First-principles data

formula & symmetry & method & formation energy [eV/atom] & lab value \\
\hline
TaAs$_{2}$ & #12 & r²SCAN & -0.5 & - \\
Zn2InCrS5 & I4122 & r2SCAN+rVV10 & -0.9 & - \\
Nb$_{3}$V$_{2}$Ge & #131 & r²SCAN & -0.2 & - \\
BaPd$_{3}$Si$_{5}$ & #38 & r²SCAN & -0.3 & - \\
AgInS$_{2}$ & #166 & HSEsol & -0.5 & - \\
MgZr$_{2}$SnO$_{6}$ & #146 & r2SCAN+rVV10 & -3.0 & - \\
AgF$_{2}$ & #71 & r²SCAN & -1.3 & AgF2 (Pbca): formation enthalpy = -360.1 kJ/mol (at 298 K, from a thermochemical table) \\
CuTaF$_{6}$ & #148 & r2SCAN+U & -3.0 & - \\